{"formula": "orthorhombic Ta₅Ge₃", "sg": "Fmmm, no. 69", "xc": "r2SCAN meta-GGA", "length of lattice vector a [Å]": 9.377, "b [Å]": 9.377, "unit-cell edge length c [Å]": 12.03}
{"formula": "Mn2CoNiP2", "sg": "P21/m", "xc": "DFT (PBEsol)", "length of lattice vector a [Å]": 5.779, "b [Å]": 3.410, "unit-cell edge length c [Å]": 6.618, "D_calc [g/cm^3]": 7.370, "mean nearest-neighbour distance [Å]": 2.219, "β (conventional cell) [deg]": 90.44}
{"formula": "rhombohedral HfZrCN", "sg": "R3m, no. 160", "case": "Ti-on-Zr substitution (TiZr), 1 out of 7", "xc": "DFT (PBE)", "length of lattice vector a [Å]": 3.255, "unit-cell edge length c [Å]": 15.99, "average of the 6 shortest interatomic distances from the doping site [Å]": 2.275, "relative variation of the volume per atom [%]": -1.349}
{"formula": "rhombohedral Bi₅Sb₃", "sg": "R3m, no. 160", "case": "Sn-on-Bi substitution (SnBi) (next to 3 Sb), 20% Sn-doped", "xc": "r2SCAN meta-GGA", "length of lattice vector a [Å]": 8.830, "unit-cell edge length c [Å]": 12.19, "average of the 3 shortest interatomic distances from the doping site [Å]": 2.975, "relative variation of the volume per atom [%]": -1.916}
{"formula": "monoclinic GeSiN₂O", "sg": "Cm, no. 8", "case": "Ga-on-Si substitution (GaSi), 1 out of 6", "xc": "DFT (PBEsol)", "length of lattice vector a [Å]": 5.690, "b [Å]": 9.211, "unit-cell edge length c [Å]": 5.043, "average of the 4 shortest interatomic distances from the doping site [Å]": 1.870, "relative variation of the volume per atom [%]": 3.040}
{"formula": "Si4CGe3", "sg": "Amm2", "xc": "DFT (PBEsol)", "length of lattice vector a [Å]": 3.692, "b [Å]": 7.542, "unit-cell edge length c [Å]": 10.59}
{"formula": "NbSe₂Br₂", "case": "Hf-on-Nb substitution (HfNb) in a sheet, 1 out of 6", "xc": "DFT (PBEsol)", "length of lattice vector a [Å]": 6.605, "b [Å]": 11.73, "thickness excluding van der Waals radii [Å]": 4.348, "average of the 9 shortest interatomic distances from the doping site [Å]": 2.782, "relative change in area per atom [%]": 1.403}
{"formula": "hexagonal boron nitride", "sg": "P6̄m2, no. 187", "xc": "rev-vdW-DF2", "length of lattice vector a [Å]": 2.512, "unit-cell edge length c [Å]": 6.522, "D_calc [g/cm^3]": 2.312, "mean nearest-neighbour distance [Å]": 1.450, "mean interlayer d-spacing [Å]": 3.261, "experiment": "a = 2.504, c = 6.661 Å (α, hexagonal); BN (cubic, zinc blende, F-43m): density = 3.4863 g/cm³ (X-ray diffraction)"}
{"formula": "orthorhombic ordered W₀.₇₅Mo₀.₂₅S₂", "sg": "Imm2, no. 44", "xc": "PBE+D3(BJ)", "length of lattice vector a [Å]": 3.153, "b [Å]": 24.25, "unit-cell edge length c [Å]": 5.462, "D_calc [g/cm^3]": 7.187, "mean nearest-neighbour distance [Å]": 2.405, "mean nearest-neighbour (NN) distance of sulfur for a coordination number of 3 [Å]": 2.405}
{"formula": "rhombohedral HfNbCN", "sg": "R3m, no. 160", "case": "Zr-on-Nb substitution (ZrNb), 1 out of 7", "xc": "r2SCAN meta-GGA", "length of lattice vector a [Å]": 3.196, "unit-cell edge length c [Å]": 15.79, "average of the 6 shortest interatomic distances from the doping site [Å]": 2.279, "relative variation of the volume per atom [%]": 1.069}
{"formula": "tetragonal LaNiBN", "sg": "P4/nmm, no. 129", "xc": "DFT-LDA", "length of lattice vector a [Å]": 3.698, "unit-cell edge length c [Å]": 7.242, "D_calc [g/cm^3]": 7.459, "mean nearest-neighbour distance [Å]": 1.864, "shortest interatomic distance [Å]": 1.437, "experiment": "a = 3.72, c = 7.59 Å"}
{"formula": "MoSnSi", "sg": "P3212", "case": "Al substituting for Sn, 16.7% Al", "xc": "DFT (PBEsol)", "length of lattice vector a [Å]": 4.896, "unit-cell edge length c [Å]": 6.900, "average of the 10 shortest interatomic distances from the doping site [Å]": 2.740, "relative variation of the volume per atom [%]": -2.137}
{"formula": "orthorhombic silicon carbide", "sg": "Imm2, no. 44", "case": "Ga-on-Si substitution (GaSi) (site 2 of 3), 1 out of 15", "xc": "DFT (PBE)", "length of lattice vector a [Å]": 3.117, "b [Å]": 15.29, "unit-cell edge length c [Å]": 4.656, "relative variation of the volume per atom [%]": 0.711}
{"formula": "tetragonal AgCuIn₄", "sg": "I422, no. 97", "case": "Pt-on-Ag substitution (PtAg), 1 out of 4", "xc": "DFT (PBE)", "length of lattice vector a [Å]": 6.847, "unit-cell edge length c [Å]": 5.522, "average of the 10 shortest interatomic distances from the doping site [Å]": 2.848, "relative variation of the volume per atom [%]": -1.467}
{"formula": "Cs3TeF", "sg": "Pm-3m", "xc": "DFT (PBE)", "length of lattice vector a [Å]": 5.916, "D_calc [g/cm^3]": 4.372, "mean nearest-neighbour distance [Å]": 3.203, "mean nearest-neighbour (NN) distance of tellurium for a coordination number of 12 [Å]": 4.184}
{"formula": "In2SeS", "sg": "R3m", "case": "Cl substituting for Se, 14.3% Cl", "xc": "PBE+D3(BJ)", "length of lattice vector a [Å]": 3.965, "unit-cell edge length c [Å]": 24.43, "average of the 3 shortest interatomic distances from the doping site [Å]": 2.709, "relative variation of the volume per atom [%]": 0.497}
{"formula": "monoclinic Pb₂Bi₂Te₅", "sg": "Cm, no. 8", "xc": "DFT (PBEsol)", "length of lattice vector a [Å]": 14.07, "b [Å]": 6.328, "unit-cell edge length c [Å]": 9.917}
{"formula": "cubic thallium(I) chloride", "sg": "Fm3̄m, no. 225", "case": "Te-on-Cl substitution (TeCl), 1 out of 16", "xc": "DFT (PBE)", "length of lattice vector a [Å]": 6.534, "average of the 6 shortest interatomic distances from the doping site [Å]": 3.324, "relative variation of the volume per atom [%]": 0.265}
{"formula": "TlAlPAs", "sg": "Pmm2", "case": "Sn substituting for P, 1 in 8", "xc": "DFT (PBEsol)", "length of lattice vector a [Å]": 4.133, "b [Å]": 4.149, "unit-cell edge length c [Å]": 5.908, "average of the 4 shortest interatomic distances from the doping site [Å]": 2.690, "relative variation of the volume per atom [%]": 2.234}
{"formula": "trigonal ordered CdS₀.₅Se₀.₅", "sg": "P3m1, no. 156", "xc": "r2SCAN meta-GGA", "length of lattice vector a [Å]": 4.248, "unit-cell edge length c [Å]": 20.84}
{"formula": "orthorhombic cobalt monoboride", "sg": "Pnma, no. 62", "case": "Fe-on-Co substitution (FeCo), 25% Fe-doped", "xc": "DFT (PBEsol)", "length of lattice vector a [Å]": 5.129, "b [Å]": 3.026, "unit-cell edge length c [Å]": 3.902, "average of the 7 shortest interatomic distances from the doping site [Å]": 2.105, "relative variation of the volume per atom [%]": 0.679}
{"formula": "Pd", "sg": "Fm-3m", "xc": "DFT (PBEsol)", "length of lattice vector a [Å]": 3.881, "experiment": "a = 3.88 Å"}
{"formula": "CsCl-type CoTi", "xc": "DFT (PBE)", "length of lattice vector a [Å]": 2.971, "D_calc [g/cm^3]": 6.765, "mean nearest-neighbour distance [Å]": 2.573, "shortest interatomic distance [Å]": 2.573, "experiment": "a = 3 Å (cP2)"}
{"formula": "orthorhombic perovskite SRO", "xc": "DFT (PBE)", "length of lattice vector a [Å]": 5.588, "b [Å]": 7.928, "unit-cell edge length c [Å]": 5.605, "D_calc [g/cm^3]": 6.332, "mean nearest-neighbour distance [Å]": 2.107, "shortest interatomic distance [Å]": 2.010, "experiment": "a = 5.537, b = 7.852, c = 5.573 Å (300 K, neutron powder diffraction, on the paper's own axes), density = 6518 kg/m³ (orthorhombic perovskite)"}
{"formula": "rhombohedral lithium bismuthate", "sg": "R3̄c, no. 167", "xc": "DFT (PBEsol)", "length of lattice vector a [Å]": 5.404, "unit-cell edge length c [Å]": 14.23, "D_calc [g/cm^3]": 7.307, "mean nearest-neighbour distance [Å]": 1.952, "shortest interatomic distance [Å]": 1.912}
{"formula": "Co2AsSb", "sg": "Cm", "xc": "DFT (PBEsol)", "length of lattice vector a [Å]": 6.302, "b [Å]": 10.96, "unit-cell edge length c [Å]": 5.102, "D_calc [g/cm^3]": 8.894, "mean nearest-neighbour distance [Å]": 2.355, "β (conventional cell) [deg]": 90.79}
{"formula": "Mg5Cd2O7", "sg": "C2/m", "xc": "DFT (PBEsol)", "length of lattice vector a [Å]": 9.829, "b [Å]": 4.395, "unit-cell edge length c [Å]": 6.898}
{"formula": "TaW3S6Te2", "sg": "P3m1", "case": "Sb substituting for Te (next to 3 W), 12.5% Sb", "xc": "rev-vdW-DF2", "length of lattice vector a [Å]": 3.255, "unit-cell edge length c [Å]": 25.80, "average of the 3 shortest interatomic distances from the doping site [Å]": 2.797, "relative variation of the volume per atom [%]": -0.557}
{"formula": "LaY", "sg": "P63/mmc", "xc": "DFT (PBE)", "length of lattice vector a [Å]": 3.680, "unit-cell edge length c [Å]": 11.93, "D_calc [g/cm^3]": 5.409, "mean nearest-neighbour distance [Å]": 3.661, "shortest interatomic distance [Å]": 3.661}
{"formula": "monoclinic BiSb₃S₃Te₃", "sg": "Cm, no. 8", "xc": "PBE+D3(BJ)", "length of lattice vector a [Å]": 14.81, "b [Å]": 4.049, "unit-cell edge length c [Å]": 9.198}
{"formula": "tetragonal Y₂Pd₂Pb", "sg": "P4/mbm, no. 127", "xc": "r2SCAN meta-GGA", "length of lattice vector a [Å]": 7.785, "unit-cell edge length c [Å]": 3.714, "D_calc [g/cm^3]": 8.822, "mean nearest-neighbour distance [Å]": 2.872, "shortest interatomic distance [Å]": 2.746, "experiment": "a = 7.726, c = 3.678 Å (diffraction)"}
{"formula": "GeBiSbSe4", "sg": "R3m", "xc": "rev-vdW-DF2", "length of lattice vector a [Å]": 4.065, "unit-cell edge length c [Å]": 39.02, "D_calc [g/cm^3]": 6.416, "mean nearest-neighbour distance [Å]": 2.823, "mean interlayer d-spacing [Å]": 13.01}